Calculations on CaAuP (11-20) (P6_3/mmc, #194) (t_film = 6.3 Å) with PBEsol yield an ionization potential of 4.26 eV. Calculations on the (11-20) surface of Ga4BP5 (R3m) (7.4 Å film) with PET-OMat-S (machine-learned potential) yield a surface energy of 0.58 J/m². With LC-ωPBE, we obtain for Cu-site Li in chalcopyrite CuInS2 (1 out of 8) a calculated widest gap near the Fermi level of 6.151 eV and a calculated gap between filled and empty levels of 6.151 eV. Experiment gives undoped CuInS2 (chalcopyrite, I-42d) a band gap of 1.55 eV (direct). With HSE06, we obtain for the (10-10) surface of D019 Fe3Ge (P63/mmc) (4.4 Å film) (remark: doubtful: it includes the strain energy of another functional's geometry) a surface energy of 1.30 J/m². With HSE06, we obtain for Cs6Li9S2Br13 (P1, #1) (well-separated dopants) a calculated widest gap near the Fermi level of 2.717 eV, a calculated gap between filled and empty levels of 2.197 eV, a net spin moment of the cell of 2 μB and a largest spin moment on one atom of 0.574 μB. Calculations on Cu8Ti3 (C2/m, #12) with optPBE-vdW yield a net moment of 0.08 μB per atom. With r2SCAN, we obtain for an ultrathin sheet of YSI an electron affinity of 3.72 eV. With r2SCAN+D3(BJ)-ATM+SOC, we obtain for RhCu5Al6 (Cmmm, #65) a density of states within about 0.4 eV of the Fermi level of 0.173 states/eV per atom. With rMS-RPBEl, we obtain for LaY4As5 (110) (C2/m, #12) (t_film = 7.8 Å) an electron affinity of 3.24 eV. With SevenNet-0 (machine-learned potential), we obtain for VRhSb (110) (F-43m, #216) (t_film = 6.4 Å) a surface energy of 1.14 J/m². With OFR2, we obtain for Zr4Zn6Al3Sn3 (Fmmm) a density of states within about 0.4 eV of the Fermi level of 0.300 states/eV per atom. Calculations on Ba4AsSe2 (Cmcm, #63) with PBEsol yield an elastic Debye temperature of 169.1 K. Calculations on neutral Sn on the Ta site in Ti3TaSn2 (P-3m1, #164) (54 atoms per supercell) with PBEsol yield a density of states within about 0.4 eV of the Fermi level of 0.837 states/eV per atom. Calculations on Al2AsN (Cm, #8) with r2SCAN (remark: doubtful) yield a hole mass (harmonic mean over directions) of 0.622 m_e. With MACE-MPA-0 (machine-learned potential), we obtain for Te-site Bi (next to 6 Sn) in Sn4Ge2S3Te3 (Pm, #6) (1 out of 6) a substitution energy of 1.07 eV. Calculations on the (11-20) surface of CdS (R3m) (10.3 Å film) with r2SCAN yield an ionization potential of 6.27 eV. When CdS (P63mc) is measured, the ionisation energy is 7.21 eV. Calculations on In substituting for Si (10-fold site) in Ta5Si3 (Fmmm) (1 in 12) with PET-OMAD-S (machine-learned potential) yield a substitution energy of 2.17 eV. With HSE06, we obtain for the (110) surface of Mn2RuSn (F-43m) (8.6 Å film) (remark: doubtful: it includes the strain energy of another functional's geometry) a surface energy of 1.10 J/m². Calculations on a neutral La monovacancy in La2Ir3ZnGe4 (C222, #21) (30 atoms per supercell) with PBEsol yield a density of states within about 0.4 eV of the Fermi level of 0.533 states/eV per atom. With SOGGA, we obtain for CuFeSb (R3m, #160) a density of states within about 0.2 eV of the Fermi level of 0.668 states/eV per atom, a spin polarisation near the Fermi level of -23.96 % and a largest spin moment on one atom of 2.704 μB. In experiments on CuFeSb (P4/nmm), the ordered moment is 1.5 μB (for Fe, neutron powder diffraction). With r2SCAN+rVV10, we obtain for Ni7Al3 (C2/m, #12) a density of states within about 0.4 eV of the Fermi level of 0.743 states/eV per atom. Calculations on Si-site Sn in ZnSiO3 ilmenite (7.14% Sn doping) with DD-r2SCANH yield a calculated widest gap near the Fermi level of 7.092 eV and a calculated gap between filled and empty levels of 7.092 eV. Calculations on ZrInSb2 (010) (Amm2, #38) (t_film = 5.9 Å) with AM05 (remark: doubtful) yield a density of states within about 0.2 eV of the Fermi level of 0.630 states/eV per atom. Calculations on a neutral O monovacancy in Ba2LaRuO6 (R-3, #148) (30 atoms per supercell) with LC-ωPBE (remark: not the ground state) yield a calculated gap between filled and empty levels of 5.639 eV, a net spin moment of the cell of 7 μB and a largest spin moment on one atom of 1.993 μB. Calculations on Sc4RhPd2Ag (10-10) (R-3m, #166) (t_film = 5.3 Å) with HSE06 (remark: doubtful: it includes the strain energy of another functional's geometry) yield a surface energy of 1.41 J/m². With PET-OMat-S (machine-learned potential), we obtain for TiAuCu2 (Fm-3m) a bulk modulus of 149 GPa. With r2SCAN+D3(BJ), we obtain for As substituting for S (site 1 of 7) in Ta2Sn2S7Se (P3m1) (1 in 28) a lattice constant a of 3.531 Å, a lattice constant c of 23.94 Å, a mean distance from the doped site to its 3 nearest neighbours of 2.641 Å and a change in volume per atom of 0.188 %. With PBEsol, we obtain for a thin (110)-oriented layer of PtPdCu2 (thickness ~8 Å, Mg replacing the outermost Cu atoms) a mean distance to the nearest neighbour of 2.575 Å, a height between the outermost atoms of 7.109 Å and a distance from a replaced site to the nearest atom of the rest of the film of 2.622 Å. With r2SCAN, we obtain for Mg2Pd10AlGa3 (Amm2, #38) an energy of formation of -0.67 eV per atom. Calculations on Ga4Se3Te3 (Cm) with PBEsol yield a lowest optical phonon at the zone centre (negative if imaginary) of 36.73 cm⁻¹. With PBEsol, we obtain for SrTe2 (C2/c, #15) a volume of 35.0 Å³ per atom. Calculations on Sr2SnSb2 (100) (P4/mbm, #127) (t_film = 12.3 Å) with r2SCAN+SOC yield a work function of 2.90 eV.